Calculated properties

GeSn4C5 in R3m | LDA | calculated energy gap 0.00 eV
Sb₃V₃N₈ in Pm, no. 6 | PBE | cell volume per atom 17.2 Å³/atom
Ti2CdSi in Pmmm | PBE+SOC | calculated energy gap 0.00 eV
MoTa₄C₅ in R-3m, no. 166 | PET-MAD-S 1.6 (machine-learned potential) | Voigt–Reuss–Hill shear modulus 140.3 GPa | polycrystalline Young's modulus (Hill) 357.5 GPa | c11 440.1 GPa | c12 150.4 GPa | c13 202.0 GPa | c33 383.5 GPa
SnAgAu₄La₂ in R-3m, no. 166 | MACE-MPA-0 (machine-learned potential) | cell volume per atom 23.6 Å³/atom
RuO₄ in C2/c, no. 15 | r2SCAN+D3(BJ) | unit-cell parameter a 9.143 Å | b 4.307 Å | c lattice constant 8.271 Å | crystal density 3.767 g/cc | β angle of the conventional unit cell 116.7 deg; vs experimental value: density = 3.29 g/cm³ (monoclinic, 298 K)
LiCuAl2 in P-3m1 | PBEsol | lowest ω_opt(Γ) (< 0 if imaginary) 164.2 cm-1
KNaMnF4 in P4/mmm | PBE+U | cell volume per atom 16.2 Å³/atom
NaS₂ in P6₃/mmc, no. 194 | PBE+D3(BJ) | calculated energy gap 0.00 eV
ZnSnS2 in P4mm | rev-vdW-DF2 | mean carrier speed at the Fermi energy 4.296 10⁵ m/s
Ge₃Sc₂Se₃Te₃ in C2/m, no. 12, +1.6% uniaxial strain along [001], other dimensions held | PET-OMat-S (machine-learned potential) | elastic strain energy 1.698 meV/atom | stress along the uniaxial loading direction (positive for tension) 1.287 GPa
Ni₃Co₃Fe₂ in Pmmm, no. 47 | MEAM (force field) (remark: without LO-TO splitting) | maximum zone-center phonon frequency (no LO-TO splitting) 302 cm-1
W₂Hf₂C₃ in R-3m, no. 166 | r2SCAN | density of states within about 0.2 eV of the Fermi energy 0.494 states/eV per atom
palmierite-type V₂Sr₃O₈ | PET-MAD-S 1.6 (machine-learned potential) | Voigt–Reuss–Hill shear modulus 39.12 GPa | polycrystalline Young's modulus (Hill) 102.5 GPa | c11 125.0 GPa | c12 54.12 GPa | c13 66.46 GPa | c33 215.0 GPa
W₂HgMgO₈ in P2, no. 3 | optB88-vdW (remark: doubtful) | hole conductivity effective mass (directional harmonic mean) 1.795 m0
SiGe in P3m1, +1.5% uniaxial strain along [0001], other dimensions held | GFN1-xTB (tight binding) | lowest ω_opt(Γ) (< 0 if imaginary) 38.97 cm-1
Hf3Si3N8 in P-6 | PBEsol (remark: doubtful) | hole conductivity effective mass (directional harmonic mean) 4.373 m0
Hf₂SSe₃ in P3m1, no. 156, -1.2% uniaxial strain along [11-20] | HSE06 | calculated direct band gap 1.844 eV; vs experimental value: unstrained Hf2SSe3 (alloy, P-3m1): band gap = 1.35 eV (300 K, optical absorption edge)
Zn3V2O8 in Cmce, +0.8% biaxial strain in the (100) plane | r2SCAN | hole conductivity effective mass (directional harmonic mean) 1.529 m0 | elastic strain energy 0.804 meV/atom | average in-plane stress (tensile positive) 1.829 GPa
RuTa in P4/mmm, no. 123, -1% biaxial strain in the (110) plane | PET-OMAD-S (machine-learned potential) | cell volume per atom 15.3 Å³/atom; vs experimental value: unstrained RuTa (P4/mmm): volume = 15.96 Å³/atom (diffraction)
W₂Li₂O₇ in P-1, no. 2, +2% biaxial strain in the (001) plane | HSE06@PBE | calculated energy gap 5.32 eV; vs experimental value: unstrained W2Li2O7 (P-1): band gap = 4.03 eV (powder, UV-Vis diffuse reflectance)
InAgEu₆ in P-6m2, no. 187 | r2SCAN (remark: doubtful) | density of states within about 0.2 eV of the Fermi energy 0.844 states/eV per atom | spin polarization P close to the Fermi level 42.42 %
Ta in Fm-3m | PBE | density of states within about 0.2 eV of the Fermi energy 1.192 states/eV per atom | mean carrier speed at the Fermi energy 5.727 10⁵ m/s
HfNbSTe₃ in P3m1, no. 156, on the lattice of NbReSTe3 | rev-vdW-DF2 | density of states within about 0.2 eV of the Fermi energy 0.969 states/eV per atom
In₄PAs₃ in R3m, no. 160 | r2SCAN | unit-cell parameter a 4.284 Å | c lattice constant 41.97 Å | crystal density 5.340 g/cc | average nearest-neighbor distance ⟨dNN⟩ 2.610 Å | shortest center-to-vertex distance in the P coordination polyhedron 2.562 Å | longest P bond length in the first coordination shell 2.599 Å
AlPS4 in I222, +2.4% biaxial strain in the (001) plane, other dimensions held | r2SCAN+D3(BJ) | average nearest-neighbor distance ⟨dNN⟩ 2.091 Å | shortest center-to-vertex distance in the S coordination polyhedron 2.056 Å | longest S bond length in the first coordination shell 2.267 Å
CuGe₂Zn₃O₆ in P4mm, no. 99 | PBE (remark: doubtful: it includes the strain energy of another functional's geometry) | heat of formation -0.92 eV/atom
SbGaAs₂ in Cm, no. 8 | MACE-MPA-0 (machine-learned potential) | B0 28 GPa
Ti₄B₃C in Pm, no. 6, +0.8% biaxial strain in the (001) plane | PBE | longest B bond length in the first coordination shell 1.789 Å | relative change in the (001) interplanar spacing -0.388 %
AlLiS₂ in P3m1, no. 156 | PBE | density of states within about 0.4 eV of the Fermi energy 0.281 states/eV per atom
AlTaTiC in P-3m1, no. 164, +3% biaxial strain in the (0001) plane | PBEsol | unit-cell parameter a 3.150 Å | c lattice constant 13.51 Å | crystal density 7.662 g/cc | average nearest-neighbor distance ⟨dNN⟩ 2.334 Å | shortest center-to-vertex distance in the Ta coordination polyhedron 2.184 Å | longest Ta bond length in the first coordination shell 2.184 Å
GaInO₃ in R32, no. 155, -0.75% biaxial strain in the (0001) plane | PBE+D3(BJ) | effective mass of electrons 0.17 m0